compound; symmetry; system; functional; result; experiment
Rb2TlLuF6; P21; -; HSE06; "computed least direct gap 5.26 eV; density 5.25 g/cm³"; -
Cu2ZnSnS4; I-42m; -; r²SCAN; formation energy -0.57 eV per atom; Cu2ZnSnS4 (I-4): formation enthalpy = -0.6058 eV/atom
lead metavanadate (PbV2O6); Pnma; -; G₀W₀@HSE06; "least direct gap by G0W0 from HSE06 4.14 eV; excess of the least direct gap over the band gap by G0W0 from HSE06 0.19 eV"; band gap = 2.6 eV
lutetium hafnate pyrochlore; -; -; r²SCAN; volume 12.7 Å³ per atom; -
Sr2GaRuO6; P4/mcc; -; r²SCAN; volume 11.9 Å³ per atom; -
Ge2H3Br2; R3; -; r2SCAN+D4; formation energy -0.17 eV per atom; -
antiperovskite ZnNi3N; -; -; PBE; volume 10.7 Å³ per atom; -
AlZn2MgN3; P2/m; (001) slab, against: water; band alignment (HSE06, as a correction to r2SCAN); "margin for making hydrogen at pH 7 by HSE06 1.74 eV; margin for making oxygen at pH 7 by HSE06 -1.20 eV; limiting margin for splitting neutral water by HSE06 -1.20 eV"; -
La2O2NF; C2/m; -; r²SCAN; "density 5.42 g/cm³; energy above competing phases 39 meV/atom; cohesive energy 6.44 eV/atom"; -
Na3Ru4P4; I4/mmm; -; r²SCAN; bulk modulus 94 GPa; -
V2Cr3Mg3S8; C2; -; r²SCAN; magnetic moment 0.00 μB per atom; -
rhombohedral YOF; R-3m; -; r2SCANh; magnetic moment 0.00 μB per atom; -
magnesium orthosilicate (Mg2SiO4); P-3m1; -; r²SCAN; magnetic moment 0.00 μB per atom; -
Cu4Ag4O7; I-4m2; -; r²SCAN; magnetic moment 0.13 μB per atom; -
Ar2LaInF6; Fm-3m; -; HSE06; magnetic moment 0.00 μB per atom; -
ScO(OH); Pmn21; -; r2SCAN0; formation energy -2.88 eV per atom; ScO(OH) (orthorhombic): formation enthalpy = -1093.3 kJ/mol (298 K)